Calculated properties

crystal, symmetry, case, functional, remark, atomic volume [A^3/atom], expt.
trigonal InGa5As3Sb3, P3m1, -, PET-MAD-S 1.6 (machine-learned potential), -, 26.8, -
hexagonal Pt3Cu, P63/mmc, -, PET-MAD-S 1.6 (machine-learned potential), -, 14.5, -
trigonal Ta2Mo2CN, P-3m1, -, r²SCAN+SOC, -, 13.1, -
rhombohedral Y2CS, R3m, -, GGA-PBEsol, -, 18.5, -
rhombohedral Sr2AgO2I, R-3m, -, PET-MAD-S 1.6 (machine-learned potential), -, 24.8, -
trigonal MgZnO2, P-3m1, at 5 GPa, r²SCAN, -, 9.3, -
trigonal Pb2CoZnO2Se2, P3m1, -, GGA-PBEsol, not the ground state, 19.8, -
monoclinic Sc4GaN5, C2/m, -, HISS, -, 10.8, -
Ba2ScZrO6, Fm-3m, -, r²SCAN, -, 14.8, -
cubic HfIrAuIn, F-43m, -, rMS-RPBEl, -, 17.9, -
Zr2PdAl3, R-3m, +3% uniaxial strain along [1-100], r²SCAN+D3(BJ)-ATM, -, 17.5, -
tetragonal TiPd2Sn, I4/mmm, -, r²SCAN, -, 16.5, -
rhombohedral CdBi2PbO6, R3, -, BLYP, -, 16.7, -
thortveitite-type Sc2Ge2O7, -, -1.5% biaxial strain in the (100) plane, rigid-ion Morse (force field), -, 12.4, -
orthorhombic Pb2MgSSe2, Imm2, -, r²SCAN, -, 25.6, -
tetragonal TaW5Ti2, I4/mmm, -, GGA-PBEsol, -, 15.8, -
TiSe2, Pbcn, -1.6% biaxial strain in the (001) plane, GFN1-xTB (tight binding), doubtful: it relaxed to a cell whose proportions differ from the given one's by over 8%, 19.5, unstrained TiSe2 (P-3m1): volume 21.80 Å³/atom (diffraction)
hexagonal KLiS, P-6m2, -, SevenNet-0 (machine-learned potential), -, 23.6, -
orthorhombic PdNi2AgCu2, Cmmm, -, GGA-PBEsol, -, 14.6, -
cubic Rh3Zn, Pm-3m, -, vdW-DF2, -, 15.5, -
orthorhombic In2S2Te, Immm, -, GGA-PBEsol, -, 26.8, -
monoclinic In2O3, C2/m, +3% uniaxial strain along [100], GGA-PBEsol, -, 12.4, unstrained In2O3 (R-3c): volume 12.61 Å³/atom (diffraction)
InN, F-43m, at 7.5 GPa, LAK, -, 15.4, InN (P63mc) at ambient pressure: volume 15.39 Å³/atom (diffraction)
triclinic ZnPbSn2P3Sb, P1, -1% biaxial strain in the (100) plane, PET-OMAD-S (machine-learned potential), -, 26.5, -